SnSe2 [R-3m], +2% uniaxial strain along [11-20] | HSE06+D3 | volume: 27 Å³ per atom; vs observed: unstrained SnSe2 (P-3m1): volume = 25.74 Å³/atom (diffraction)
Pb3MoO6 [C2/m], -2% biaxial strain in the (001) plane | DFT (r2SCAN) | volume: 15 Å³ per atom